Computed values

## Li2TaH5 (space group No. 166)
phonons alone in PBEsol, at 300 K results
electronic mean free path ℓ at T = 300 K: 2.8 nm

## HI (space group No. 81)
r2SCAN+rVV10 results
ΔHf: 0.03 eV atom⁻¹

## TaNbSn (space group No. 63), element: Sn
a learned potential, harmonic, on a structure that the potential relaxed and DFT didn't results
MLIP-predicted lowest ω_opt(Γ) (< 0 if imaginary): 87 cm-1
MLIP highest zone-center phonon frequency without the non-analytical correction: 222 cm-1
MLIP-predicted frequency of the softest cell-doubling mode (negative for an unstable mode): 62 cm-1
largest imaginary phonon frequency from a machine-learning potential (given as negative, 0 if none): 0 cm-1
phonon ω_max (MLIP): 226 cm-1
first moment of the normalised phonon DOS from a machine-learned potential: 152 cm-1

## BaCeF6 (space group No. 148)
r²SCAN results
net magnetization: 0.00 μB per atom

## Be2ZrF8 (space group P-42m), temperature: 300
Boltzmann equation in PET-OMAD (on a structure that the potential relaxed and DFT didn't) results
MLIP-BTE ⟨κ_lat⟩ at 300 K: 6.80 W/mK
phonon thermal conductivity in the direction of highest conductivity at 300 K from Boltzmann transport calculations with an ML potential: 8.70 W/mK
phonon thermal conductivity κph in the direction where it is lowest, from the Boltzmann equation with an ML potential at 300 K: 5.80 W/mK
max-to-min anisotropy ratio of the phonon thermal conductivity at 300 K from BTE calculations with a machine-learned force field: 1.50
average isotopically pure lattice thermal conductivity at 300 K (BTE, machine-learning potential): 6.80 W/mK
average phonon linewidth-to-frequency ratio at 300 K from the Boltzmann transport equation with a machine-learned interatomic potential: 2.2 %

## alpha-UO3 (space group No. 164)
r2SCAN+D4 results
computed Eg: 2.00 eV
measured: UO3 (P-3m1): band gap 2.26 eV (film, UV-vis spectroscopy)

## TlCuSe (space group No. 129)
GGA-PBE results
average volume per atom: 24.2 Å³ per atom

## WTeO5 (space group No. 4)
HSE results
computed Eg: 3.42 eV

## CsRb2Au5Zn2 (space group No. 38)
r²SCAN results
average volume per atom: 27.7 Å³ per atom

## CaSb2S4 (space group No. 166)
HSE results
computed Eg: 1.62 eV

## double perovskite K2NaAlH6
r²SCAN results
highest zone-centre vibrational wavenumber excluding the longitudinal-optical (LO) shift: 1590 cm-1
strongest IR peak wavenumber: 757 cm-1
strength of the most intense infrared absorption line normalised to the summed strength of all lines: 65 %
band strength A of the most intense infrared absorption: 9262 km/mol per formula unit
total IR intensity per unit volume: 110.64 km/mol per Å³

## TaWO5(ClO2) (space group P-1)
r²SCAN results
ΔHf: -1.91 eV atom⁻¹